optB88-vdW run on 1T-TaS2 [P-3m1] (remark: doubtful: it includes the strain energy of another functional's geometry) finished: formation energy per atom = -1.27 eV atom⁻¹; vs expt.: TaS2 (phase not stated): formation enthalpy -84.6 kcal/mol (298 K)
PET-OMAD-S (machine-learned potential) run on Cd7S6Se [R3m] finished: polycrystalline shear modulus in the Voigt-Reuss-Hill approximation = 16.08 GPa, E_Hill = 44.22 GPa, c11 = 86.27 GPa, c12 = 48.31 GPa, c13 = 42.80 GPa, c33 = 91.15 GPa
LDA run on Si3Ge2Sn [P3m1], +2.4% biaxial strain in the (0001) plane (remark: doubtful: the gap is so narrow that the bands may be crossed or inverted) finished: calculated minimum direct energy gap = 0.036 eV
PBE run on MgInAlO4 [R3m], -1% uniaxial strain along [1-100] finished: a-axis length = 3.294 Å, unit-cell edge length c = 25.47 Å, crystal density = 4.755 g/cm³, avg. NN distance rNN = 1.958 Å, shortest bond length from O to its first coordination sphere = 1.875 Å, longest O–neighbour distance in the first coordination sphere = 2.204 Å
bond-order (force field) run on Cd6Te5Se [P31m] finished: volume = 32.9 Å³ per atom
PET-OMAD-S (machine-learned potential) run on Y2Ge2O7 [C2/m] finished: volume = 14.0 Å³ per atom; vs expt.: Y2Ge2O7 (P43212): volume 13.01 Å³/atom (295 K, diffraction)
LDA run on Ru8N5 [P4/mmm], on the lattice of Ta8N5 finished: density of states N(E) averaged over approximately EF ± 0.4 eV = 1.414 states/eV per atom, largest local magnetic moment (spin contribution) = 0.000 μ_B
PBE+D3(BJ) run on Ca2O [R-3m] finished: calculated energy gap = 0.00 eV